Q: What does MACE-MPA-0 (machine-learned potential) give for In3AsS3 (Cm)?
A: The heat of formation is -0.44 eV/atom.

Task: estimate the MS2 result for CaHgGa6 (P4/mmm, #123) (at 5 GPa).
Answer: mean density of states in a window of roughly ±0.2 eV centred on EF 0.248 states/eV per atom

Task: estimate the LDA result for β-gallium monotelluride (at 2 GPa).
Answer: mean density of states in a window of roughly ±0.2 eV centred on EF 0.024 states/eV per atom

Task: estimate the r²SCAN result for Nb3Co2Mo2 (R-3m, #166).
Answer: cell volume per atom 15.3 Å³/atom

Task: estimate the PET-OMAD-S (machine-learned potential) result for ordered Sb0.5P3.5GaAl2 (Imm2, #44).
Answer: lowest Γ-point phonon frequency excluding acoustic modes (imaginary reported as negative) -35.46 cm⁻¹

Q: What does SevenNet-0 (machine-learned potential) give for monoclinic copper germanium sulphide (biaxially strained by -3% in the (100) plane, cell otherwise fixed)?
A: The E_strain is 18.38 meV/atom and the average in-plane stress (σxx + σyy)/2 (tensile > 0) is -5.524 GPa.

Q: What does GGA-PBEsol give for silicon(IV) oxide (SiO2) (P212121, #19) (biaxially strained by +1% in the (001) plane, cell otherwise fixed)?
A: The directionally averaged hole effective mass (harmonic mean) is 1.734 m0, the E_strain is 0.001 meV/atom and the average in-plane stress (σxx + σyy)/2 (tensile > 0) is 0.378 GPa.

Q: What does BEEF-vdW give for Ni3AuCu2Sn2 (Amm2)?
A: The mean density of states in a window of roughly ±0.2 eV centred on EF is 0.545 states/eV per atom.

Q: What does GGA-PBEsol give for NbLi7 (Fm-3m, #225)?
A: The cell volume per atom is 18.0 Å³/atom.

Task: estimate the rVV10 result for C10H8N2S2 (P21/c, #14) (at 1 GPa).
Answer: cell volume per atom 9.9 Å³/atom
Experimentally, C10H8N2S2 (P21/c) at ambient pressure has a volume of 10.94 Å³/atom (153 K, diffraction).

Q: What does HSE give for Ba3NbFe2S9 (P-3m1, #164) (at 0.5 GPa)?
A: The net magnetic moment μ is 0.68 μB/atom.

Task: estimate the GGA-PBEsol result for ordered K2LiAl0.5Ga0.5P2 (I222, #23) (at 6 GPa).
Answer: cell volume per atom 19.7 Å³/atom